[rev-vdW-DF2] HfSnS4 [C2/m]: ΔHf = -1.06 eV per atom
[DFT-LDA] SnGe2Se3 [C2/m]: volume = 22.5 Å³ per atom
[GGA-PBEsol] Sr2FeCuO6 [#225], uniaxial strain ε = +1.2% along [111] (remark: doubtful): σ_uniaxial (tensile > 0) = 2.624 GPa
[mBJ] Si3GeN4SeO [#1] (remark: doubtful): hole conductivity effective mass (directional harmonic mean) = 3.958 m₀
[HSE06@PBE] GeSb2S4, freestanding sheet, +0.5% in-plane biaxial strain (remark: doubtful): electron affinity χ = 5.77 eV
[GGA-PBE] BaHg [Pm-3m], +1% biaxial strain in the (001) plane: volume = 37.8 Å³ per atom
[GGA-PBEsol] trimanganese tellurate [#148], uniaxial strain ε = -0.5% along [11-20]: maximum spin magnetic moment on a single atom = 4.430 μB, strain energy = 0.149 meV atom⁻¹, σ_uniaxial (tensile > 0) = -0.623 GPa
[GGA-PBEsol] Ag2NiSn [#6]: average DOS within approximately ±0.2 eV of the Fermi level = 0.447 states/eV per atom
[DFT-LDA] WMo2VTe8 [#6] (remark: doubtful: it includes the strain energy of another functional's geometry): ΔHf = -0.22 eV per atom
[PET-OMAD-S (machine-learned potential)] pyrite-type ZnSe2 [Pa-3]: G_VRH = 30.73 GPa, E_Hill = 79.25 GPa, stiffness matrix element C11 = 93.03 GPa, stiffness matrix element C12 = 47.62 GPa, stiffness matrix element C44 = 37.63 GPa
[PET-MAD-S 1.6+D3(BJ) (machine-learned potential)] rock salt magnesium telluride: G_VRH = 32.62 GPa, E_Hill = 79.55 GPa, Poisson's ratio (Voigt–Reuss–Hill average) = 0.219, polycrystalline longitudinal sound velocity = 4.303 km s⁻¹, S-wave velocity of the polycrystalline material = 2.580 km s⁻¹, Debye temperature from elastic constants = 287.8 K
[rigid-ion Morse (force field)] BaSrTi2O6 [P4/mmm], -2.4% uniaxial strain along [100]: strain energy = 5.767 meV atom⁻¹, σ_uniaxial (tensile > 0) = -6.292 GPa
[HSE] SrTiO2Se [#25], at a pressure of 7.5 GPa: calculated minimum direct band gap = 2.234 eV
[GGA-PBE] Pb3S2Se [#12], strained +3% in shear between [001] and [010]: strain energy = 1.511 meV atom⁻¹, shear stress τ = 0.575 GPa
[DFT-LDA] Hf4ZrTiSi2O16 [#115]: conduction-band effective mass = 2.13 m₀
[GGA-PBE] TaNbO5 [#6], uniaxial strain ε = +1% along [001]: hole conductivity effective mass (directional harmonic mean) = 1.920 m₀
[GGA-PBEsol] wolfram, (001) plane strained biaxially by -1%: average DOS within approximately ±0.2 eV of the Fermi level = 0.458 states/eV per atom, average band velocity magnitude at EF = 8.247 10⁵ m/s, average in-plane normal stress (+ tensile, − compressive) = -5.700 GPa
[DFT-LDA] SrMg2 [P63/mmc]: volume = 29.1 Å³ per atom [lab value: volume 31.40 Å³/atom (diffraction)]
[GGA-PBE] MgZn3S2Se2 [#6], strained +2.4% in shear between [001] and [100]: mean nearest-neighbor separation = 2.412 angstrom, minimum first-shell coordination distance d_min of Mg = 2.442 angstrom, longest Mg bond length in the first coordination shell = 2.537 angstrom
[r²SCAN] pyrite-type platinum diantimonide [#205] (remark: without LO-TO splitting): ω_max(Γ) = 200 cm^-1 [lab value: highest zone-centre phonon 202 cm⁻¹ (single crystal, 295 K, far-infrared reflectivity)]
[PBE+D3(BJ)] SrPbPI [#25]: lowest zone-centre optic mode frequency (negative when imaginary) = -30.62 cm^-1
[HSE] InGa3P3As [P3m1]: calculated minimum direct band gap = 1.402 eV
[PET-OMat-S (machine-learned potential)] RuCoPdSi6 [#156]: stiffness matrix element C44 = 56.21 GPa
[WC] Cr2ZrCN2 [#107], (001) plane strained biaxially by -2.4%: calculated energy band gap = 0.00 eV